CuHg2AlS4 (space group No. 82) by r2SCAN+rVV10 → volume 21.5 Å³ per atom
SrCaFeTaO6 (space group No. 4) by r2SCAN → volume 12.1 Å³ per atom
Rb2BaCr2O8 (space group No. 166) by r2SCAN+U → volume 16.6 Å³ per atom
NdCuAl3 (space group No. 107) by r2SCAN → volume 18.9 Å³ per atom
Mn5FeCo4 (space group No. 123) by r2SCAN → volume 11.9 Å³ per atom
Nd4OsIn (space group F-43m) by r2SCAN → volume 28.9 Å³ per atom
Ca4PBr5 (space group C2/m) by r2SCAN → volume 30.7 Å³ per atom
Cs2AgNbSe4 (space group No. 70) by r2SCAN → volume 36.2 Å³ per atom [observed: volume = 34.89 Å³/atom (diffraction)]
CaAlSiH (space group No. 156) by r2SCAN+rVV10 → volume 17.3 Å³ per atom
AlTaO4 (space group No. 12) by r2SCAN0 → volume 11.6 Å³ per atom [observed: volume = 11.73 Å³/atom (diffraction)]
YAl3Ge3 (space group No. 148) by r2SCAN → volume 21.9 Å³ per atom
ZnAl2O4 spinel (space group Fd-3m) by r2SCAN+U → volume 9.4 Å³ per atom [observed: volume = 9.46 Å³/atom (diffraction)]